Simulation summary

[DFT (r2SCAN)] ScRh6Ga5 (Cmmm), (010) surface, 12.8 Å film: mean distance to the nearest neighbour = 2.563 Å, distance between the film's outermost nuclei = 11.07 Å, shortest distance between two atoms = 2.526 Å
[DFT (r2SCAN)] FeIr8 (I4/mmm), (110) surface, 11.4 Å film: mean distance to the nearest neighbour = 2.639 Å, distance between the film's outermost nuclei = 9.366 Å, shortest distance between two atoms = 2.608 Å
[MACE-MPA-0 (machine-learned potential)] Fe2Al (P-3m1, trigonal): volume = 12.4 Å³/atom
[HSE12s] Bi2Se2Te (Immm, orthorhombic), (100) slab, 12.7 Å film: calculated smallest direct gap = 1.436 eV; vs expt.: bulk Bi2Se2Te (alloy, R-3m): band gap 0.25 eV (ARPES at 10-80 K)
[r2SCAN+D3(BJ)] LaScI2Br2 (Pm, monoclinic): bulk modulus = 19 GPa
[DFT (PBEsol)] Hf2S3, (010)-oriented slab, about 11 Å thick: density of states within about 0.2 eV of the Fermi level = 0.417 states/eV per atom
[WC] La2CuAl6Si4 (R-3m, rhombohedral), (10-11) slab, 10.8 Å film: calculated band gap = 0.00 eV
[hybrid DFT (HSE06)] Zr2NiGe2 (C2/m, monoclinic), (010) slab, 7.9 Å film (remark: doubtful: it includes the strain energy of another functional's geometry): surface energy = 2.25 J/m2
[SCAN+rVV10] GeSiC3 (Cm, monoclinic), P_C center (site 6 of 6), 1 in 18 (remark: doubtful: it includes the strain energy of another functional's geometry): substitution energy = -0.70 eV
[MGGAC] HfRhAs (Pnma, orthorhombic), (010) slab, 7.8 Å film: work function = 4.45 eV
[hybrid DFT (HSE06)] In3GaTe3Se, sheet (remark: doubtful: it includes the strain energy of another functional's geometry): energy of mixing from In3GaSe4 and In3GaTe4 as such sheets = 22.71 meV/atom
[DFT (LDA)] cation-ordered rock salt Li3NbO4, Hf_Nb center, 1 in 4: net spin moment of the cell = 0.998 μB, largest spin moment on one atom = 0.147 μB